HSE06@PBE gives rhombohedral Cd2LaSbO6 [R-3] a calculated Eg^dir of 3.541 eV.
rVV10 gives Rb2PbCdCl6 [P4/mmm] a calculated Eg^dir of 2.379 eV.
optB88-vdW predicts that AuAsF4 [Cmmm] (on the lattice of AuSbF4) has a calculated Eg^dir of 0.640 eV.
DFT (PBE) predicts that alpha-TeO2 [P41212] has a calculated Eg^dir of 2.951 eV. In experiments on it, the smallest direct gap is 3.79 eV (alpha-TeO2 (paratellurite), powder, diffuse reflectance spectroscopy).
PBE+D3(BJ) predicts that monoclinic ScVAs2Br2 [Pm] (uniaxial strain ∥ [010]: +1.5%) has a calculated Eg^dir of 0.683 eV.
HSE06@PBE predicts that orthorhombic ordered CsGeBr1.5I1.5 [Pmmm] (P = 1.5 GPa) has a calculated Eg^dir of 0.835 eV.
r2SCAN+rVV10 predicts that PbCdS2 [Cm] has a calculated Eg^dir of 1.633 eV.
DFT (LDA) predicts that cubic Co3O4 [Fd-3m] (remark: doubtful: the gap is so narrow that the bands may be crossed or inverted) has a calculated Eg^dir of 0.046 eV.